Q: What does r²SCAN+rVV10 give for TeO2 (space group P212121)?
A: The formation energy is -1.12 eV/atom.
In experiments on TeO2 (P41212), the formation enthalpy is -322.4 kJ/mol (298 K).

Q: What does optB86b-vdW give for GaZnAsS (space group R3m)?
A: The formation energy is -0.55 eV/atom.

Task: estimate the HSE06 hybrid DFT result for Sr2NiMoO6 (space group C2/m).
Answer: formation energy -2.40 eV/atom
Experimentally, Sr2NiMoO6 (I4/m) has a formation enthalpy of -2418 kJ/mol (powder, 298.15 K, drop solution calorimetry).

Q: What does revTPSS give for Ba5Zn6 (space group Cmmm)?
A: The formation energy is -0.07 eV/atom.

Q: What does r2SCAN meta-GGA give for ZrWSi (zirconium tungsten silicide) (space group Pnma)?
A: The formation energy is -0.68 eV/atom.

Q: What does r²SCAN+rVV10 give for Sc3SbTe2 (space group Immm)?
A: The formation energy is -1.27 eV/atom.

Q: What does r2SCAN meta-GGA give for the Ca-La-Ni compound CaLa<sub>2</sub>Ni<sub>6</sub> (space group P6/mmm)?
A: The formation energy is -0.19 eV/atom.

Task: estimate the optB86b-vdW result for 1T-TiSeS.
Answer: formation energy -1.28 eV/atom